crystal, symmetry, system, functional, remark, result, lab value
BeAg2GeSe4, No. 82, -, r²SCAN+rVV10, -, formation energy -0.40 eV/atom, -
indium oxide (In2O3), No. 12, -, HSE06, -, calculated band gap 2.05 eV, "In2O3 (cubic bixbyite, Ia-3): band gap = 2.7 eV (single crystal, photoemission)"
WPt, No. 2, -, PBEsol, -, longitudinal speed of sound in a polycrystal 4.464 km/s; transverse speed of sound in a polycrystal 1.921 km/s; elastic Debye temperature 261.2 K, -
Zr2CuAl, No. 139, -, r²SCAN, -, "resistivity times mean free path, ρλ (in the basal plane) 15.85 10⁻¹⁶ Ω m²; resistivity times mean free path, ρλ (along c) 17.08 10⁻¹⁶ Ω m²", -
Ti3Ir2Pt, No. 123, -, PET-OMAD-S (machine-learned potential), -, shear modulus (Hill average) 76.78 GPa; Young's modulus (Hill average) 205.9 GPa; elastic constant C11 338.7 GPa; elastic constant C12 131.6 GPa; elastic constant C13 166.9 GPa; elastic constant C33 330.8 GPa, -
CsNaOsO4, No. 82, ε_biax = -0.5% in the (100) plane, DSH, -, calculated smallest direct gap 5.164 eV, -
ZnAg2TiS4, I-4, -, RS-DDH+SOC, -, calculated smallest direct gap 2.474 eV, -
TiTa2W, No. 123, in the unit cell of TiTa2Cr, HSE06, -, calculated band gap 0.00 eV, -
Ti2CSi, No. 44, -, PBEsol, -, bulk modulus 193 GPa, -
Na2TlPO4, No. 121, -, AM05, -, bulk modulus 50 GPa, -
HfZrSn2O8, Immm, -, DD-RSH-CAM, -, calculated band gap 5.40 eV, -
Co4Al3Si, No. 229, -, LDA, -, density of states within about 0.4 eV of the Fermi level 0.610 states/eV per atom; spin polarisation near the Fermi level 10.95 %; largest spin moment on one atom 0.226 μB, -
Ba3MoO6, No. 12, ε_biax = -1% in the (010) plane, r²SCAN+D3(BJ), -, lowest optical phonon at the zone centre (negative if imaginary) 52.61 cm⁻¹; mean electronic relative permittivity 4.504; long-wavelength refractive index (mean over directions) 2.122, -
Zr6In2N, No. 225, -, HSE06, -, calculated band gap 0.00 eV, -
Bi3S3Te2, No. 139, -, r²SCAN+D3(BJ), without LO-TO splitting, highest zone-center phonon 444 cm-1, -
Ba2Sc2O5, P4/mmm, at 3 GPa, LDA, -, volume 14.6 Å³/atom, -